Ge1 Mg2 Se4 in I-42m by HSE06 => volume 28 Å³/atom
Ge2 Nb2 Ti1 in P4/mbm by LDA => density of states within about 0.4 eV of the Fermi level 0.444 states/eV per atom
Bi1 Sb1 Se1 Te2 in R-3m, isolated sheet, 2-layer stack by rVV10 => calculated band gap 0.4 eV
ordered BaSr0.75Ca0.25Bi in I-42m by HSE06 (remark: doubtful: the cell and its end members may not have kept one structure) => energy of mixing from BaCaBi and BaSrBi in the P4/nmm structure 3.459 meV/atom
Ti2Cr2C3 in R-3m by r2SCAN => energy of formation -0.2 eV/atom
CoGeO3 in C2/c by r2SCAN => lattice constant a 9.678 Å, lattice constant b 9.022 Å, lattice constant c 5.144 Å; vs measured: a = 9.662, b = 8.993, c = 5.17 Å (monoclinic pyroxene, 300 K, powder XRD, on the paper's own axes)
ordered Zr0.5Ti0.5TeSe in P2/m by rev-vdW-DF2 => energy of formation -1.0 eV/atom
N1 Sc2 Sn1 in P63/mmc by PBEsol => volume 17 Å³/atom